Computed values

hybrid DFT (HSE06) run on KNa2BiBr6 in R3 finished: theoretical band gap = 4.52 eV
hybrid DFT (HSE06) run on ordered Mg₀.₇₅Zn₀.₂₅O in Pmmm, +1.2% biaxial strain parallel to (001) finished: theoretical band gap = 4.75 eV
hybrid DFT (HSE06) run on C49 TiSi2 in Cmcm, -2% biaxial strain in the (100) plane finished: theoretical band gap = 0.00 eV; vs measured: unstrained TiSi2 (C49, Cmcm): band gap = 0 eV (metallic, no gap)
hybrid DFT (HSE06) run on γ′-Ni₃Al, +2.4% biaxial strain parallel to (110) finished: theoretical band gap = 0.00 eV; vs measured: unstrained Ni3Al (Cu3Au type, Pm-3m): band gap = 0 eV (a metal, no gap)
hybrid DFT (HSE06) run on ordered In₀.₅Al₀.₅P₀.₅Sb₀.₅ in P2₁/m finished: theoretical band gap = 0.00 eV
DSH+SOC run on Pb₂HgS₂Se in P-3m1 finished: theoretical band gap = 0.57 eV
hybrid DFT (HSE06) run on RbVSe₂ in I-4m2 (remark: doubtful) finished: theoretical band gap = 0.50 eV
DFT (r2SCAN) run on V₂Fe in Fmmm (remark: doubtful) finished: theoretical band gap = 0.00 eV
GW (G0W0 from r²SCAN) run on BeCdSe₂ in P-4m2 finished: theoretical band gap = 2.75 eV
DD-r²SCANH run on Au₃VSSe₃ in R3m, at the lattice parameters of Ag₃VSSe₃ finished: theoretical band gap = 1.08 eV
hybrid DFT (HSE06) run on CsCl-type TiRu, uniaxially strained by -4.5% along [111] finished: theoretical band gap = 0.00 eV; vs measured: unstrained TiRu (B2, Pm-3m): band gap = 0 eV (a metal, no gap)
r²SCAN+rVV10 run on MgWSe₄ in C2/c finished: theoretical band gap = 0.28 eV
DD-RSH-CAM run on CaS₃ in Aea2 finished: theoretical band gap = 2.44 eV
DFT (LDA) run on TaMoS₃Te in P3m1, +2% biaxial strain parallel to (0001) finished: theoretical band gap = 0.00 eV
AM05 run on SrYScTe₄ in P2/m, +2.4% biaxial strain parallel to (001) finished: theoretical band gap = 0.66 eV
hybrid DFT (HSE06) run on B2 PdIn, +1% biaxial strain parallel to (111) finished: theoretical band gap = 0.00 eV; vs measured: unstrained PdIn (B2, Pm-3m): band gap = 0 eV (a metal, no gap)
hybrid DFT (HSE06) run on Nb4AsP3 in C2, +0.75% biaxial strain in the (001) plane finished: theoretical band gap = 0.00 eV
hybrid DFT (HSE06) run on Be₄SO₃ in Amm2, -2% biaxial strain parallel to (001) finished: theoretical band gap = 4.04 eV
RS-DDH run on ordered MgS₀.₅Se₀.₅ in R-3m, under biaxial strain of +1% in the (0001) plane, other dimensions fixed finished: theoretical band gap = 3.11 eV
hybrid DFT (HSE06) run on Ga₂AlPAs₂ in P3m1 finished: theoretical band gap = 1.95 eV
hybrid DFT (HSE06) run on Y2HfTi3Ir4 in C222, +1.6% uniaxial strain along [100], other dimensions held finished: theoretical band gap = 0.00 eV
DFT (LDA) run on ZrGeSb in P4/nmm, [001] axis strained by +2%, remaining dimensions unchanged finished: theoretical band gap = 0.00 eV
DFT (r2SCAN) run on Sr₂CrNbO₆ in C2/m, [010] axis strained by +3%, remaining dimensions unchanged (remark: not the ground state) finished: theoretical band gap = 1.65 eV; vs measured: unstrained Sr2CrNbO6 (Fm-3m): band gap = 2.36 eV (diffuse reflectance)
DD-r²SCANH run on Na2LaBiTeS3 in Pm finished: theoretical band gap = 2.86 eV